formula  space group  case  method  remark  result  lab value
PbBi2O4  C2/m  -  GGA-PBEsol  doubtful  effective mass of electrons 0.55 m0  -
VCoGe (vanadium cobalt germanide)  P-43m  -  LAK  doubtful: the gap is so narrow that the bands may be crossed or inverted  calculated E_g 0.12 eV  -
Zr-Ta-Nb compound ZrTaNb  P3m1  -  PBEsol+DMFT  -  largest persistent d-electron local moment in the paramagnet 0.167 Bohr magnetons; maximum equal-time d-shell moment 1.752 Bohr magnetons; quasiparticle mass enhancement factor m*/m_b 1.056  -
SnGe2SiO8  Cmmm  -0.8% uniaxial strain along [010]  rigid-ion Morse (force field)  -  energy difference ΔE with respect to the unstrained lattice 0.818 meV per atom; applied uniaxial stress (σ > 0 for tension) -3.397 GPa  -
C26H10F4S4  P2_1/c  at a pressure of 2 GPa  r2SCAN+rVV10  -  effective mass of electrons 3.80 m0  -
VTiTaO6 (vanadium titanium tantalum oxide)  P4_2nm  -  WC  -  magnetization M 0.22 μB/atom  -
CO2-III  Cmce  -  rVV10  -  mean atomic volume 14.0 Å^3/atom  CO2 (Pa-3): volume 14.82 Å³/atom (150 K, diffraction)
V3Co2Pt  P4/mmm  -  HSE  -  E_form -0.07 eV per atom  -
TlMgSbBr6  P-31c  -  GGA-PBEsol  doubtful  effective mass of electrons 0.67 m0  -
Cs2Ge2Se5  P2_1/c  -  r2SCAN+rVV10  -  mean atomic volume 36.9 Å^3/atom  -
SnTiBr6 (tin titanium bromide)  C2/m  lattice fixed to that of SnZrBr6  DFT-LDA  -  calculated lowest direct band-gap energy E_dir 0.748 eV  -
Al7NP3As3  R3m  -  HSE  -  calculated E_g 0.87 eV  -
RuSi2 (ruthenium silicide)  P4/mmm  -  HSEsol  -  calculated E_g 0.00 eV  -
CB4Cl6O  R3m  -  HSE06+D3  without LO-TO splitting  maximum zone-center phonon frequency (no LO-TO splitting) 2250 1/cm  -
Ti3S3Se2Te  P3m1  -  rev-vdW-DF2  -  mean atomic volume 21.3 Å^3/atom  -
Ba2OsN2 (barium osmium nitride)  I4/mmm  -  r²SCAN  -  Debye temperature derived from elastic moduli 227.8 K  -
In2Al3PAs4  Imm2  -  GGA-PBEsol  doubtful  ε(0) 13.4  -
Fe7InCN  F-43m  -  HISS  doubtful: the cells may be in different spin or electronic states, so their differences needn't come from the stated change  mean density of states in a window of roughly ±0.4 eV centred on E_F 0.272 states/eV per atom; spin polarization near the Fermi level -41.27 %; maximum spin magnetic moment on a single atom 3.132 Bohr magnetons  -
FeSi-type CrGe  -  under biaxial strain of -2% in the (001) plane  GGA-PBEsol  -  magnetization M 0.35 μB/atom  -
CoPtF6 (cobalt platinum fluoride)  P-31c  -  MACE-MPA-0 (machine-learned potential)  -  C44 30.78 GPa; Poisson's ratio ν_H in the Hill approximation 0.278; polycrystalline longitudinal sound velocity 3.675 km/s; transverse acoustic velocity v_T in polycrystalline form 2.038 km/s; Debye temperature derived from elastic moduli 287.9 K  -
SnO2 (tin oxide)  I4/m  -  AM05  -  calculated E_g 1.81 eV  SnO2 (rutile, P42/mnm): band gap 3.5 eV
RbIrS2 (rubidium iridium sulfide)  P6_3/mmc  -  SCAN  -  calculated lowest direct band-gap energy E_dir 1.677 eV  -
C5H8N4O4  Cc  at a pressure of 2 GPa  r2SCAN+D4  -  effective mass of electrons 3.50 m0  -
NaCuSe (sodium copper selenide)  Cmme  +2% biaxial (001) strain at constant perpendicular cell length  DD-r2SCANH  -  strong-absorption edge at α = 10 × 10⁴ cm⁻¹ 4.550 eV; power reflection coefficient at 589 nm 13.58 %; n(589 nm) 2.167; optical extinction coefficient at a wavelength of 589 nm 0.000; n(193 nm) 2.041; optical extinction coefficient at a wavelength of 193 nm 1.616  -